RPBE gives a W substitutional on Mo in cubic double perovskite Ba2FeMoO6 (1 in every 4 substituted) a mean density of states in a window of roughly ±0.4 eV centred on EF of 0.219 states/eV per atom, a spin polarization near the Fermi level of -97.83 %, a total magnetization of the cell of 16 Bohr magnetons and a largest local spin magnetic moment μ_spin of 3.703 Bohr magnetons. RPBE gives a (110)-oriented surface of LiAgCl2 (P4/mmm) (13.3 Å thin film) (remark: doubtful: it includes the strain energy of another functional's geometry) a surface formation energy of -0.09 J m-2. SevenNet-0 (machine-learned potential) gives AgTlTe (Pnma) a volume of 29.0 Å3/atom. Experiment gives it a volume of 27.63 Å³/atom (diffraction). HSE06@PBE gives InGaSSe (R3m) a theoretical widest band gap in the vicinity of the Fermi level of 1.207 eV and a theoretical HOMO-LUMO gap of 1.207 eV.